First-principles data

| formula | symmetry | case | functional | remark | result | experiment |
|---|---|---|---|---|---|---|
| hexagonal close-packed Al | - | +1.6% uniaxial strain along [0001] | PET-OMat-S (machine-learned potential) | - | volume 17 Å3/atom | unstrained Al (Fm-3m): volume 16.41 Å³/atom (diffraction) |
| MgSiO₃ post-perovskite | - | +2.4% uniaxial strain along [100] | r2SCAN+D3(BJ) | - | strain energy 8.294 meV/atom; uniaxial normal stress (compression negative) 13.99 GPa | - |
| TaCoNi2 | Amm2 | +3% biaxial strain in the (001) plane, other dimensions held | PBEsol | - | D(E) averaged from about 0.2 eV below to about 0.2 eV above EF 0.457 states/eV per atom; strain energy 35.65 meV/atom; average of the two in-plane principal stresses (tension taken as positive) 15.23 GPa | - |
| Ti₃Mo₄ | I4/mmm, No. 139 | - | MACE-MPA-0 (machine-learned potential) | - | volume 16 Å3/atom | - |
| NbMoSe4 | Pmma | - | rVV10 | - | incompressibility 48 GPa | - |
| Sc₂In₂P₃F₃ | C2, No. 5 | - | PBEsol | - | volume 20 Å3/atom | - |
| wurtzite CdO | - | - | AM05 | - | volume 16 Å3/atom | CdO (Fm-3m): volume 12.95 Å³/atom (diffraction) |
| ordered KTa₀.₅Nb₀.₅O₃ | Imm2, No. 44 | - | MACE-MPA-0 (machine-learned potential) | - | formation enthalpy -2.7 eV per atom | - |
| Au3Ag | Pmm2 | - | HSE06 | doubtful | D(E) averaged from about 0.2 eV below to about 0.2 eV above EF 0.210 states/eV per atom | - |
| PdAuCu₃ | C2/c, No. 15 | +1.5% shear strain between [010] and [100] | SG4 | - | D(E) averaged from about 0.2 eV below to about 0.2 eV above EF 0.314 states/eV per atom | - |
| Au3InBi | P3m1 | - | HSE06 | doubtful: it includes the strain energy of another functional's geometry | formation enthalpy 0.0 eV per atom | - |
| anti-Ruddlesden–Popper Ca₄Bi₂O | - | - | DD-r2SCANH | - | calculated band gap 1.6 eV | - |
| Nb₃WSi₂C₆ | P3m1, No. 156 | - | PBEsol | - | formation enthalpy 0.2 eV per atom | - |
| NaAgGa₂S₄ | I4̄2m, No. 121 | - | HSE06 | - | formation enthalpy -0.8 eV per atom | - |
| Ti5Ni3Pd3Al | Imm2 | - | PBEsol | - | D(E) averaged from about 0.4 eV below to about 0.4 eV above EF 1.091 states/eV per atom | - |
| Zr₈Fe₃Pt | C222, No. 21 | +1.2% shear strain between [001] and [010] | r2SCAN | - | D(E) averaged from about 0.4 eV below to about 0.4 eV above EF 0.967 states/eV per atom; strain energy 0.125 meV/atom; shear stress 0.166 GPa | - |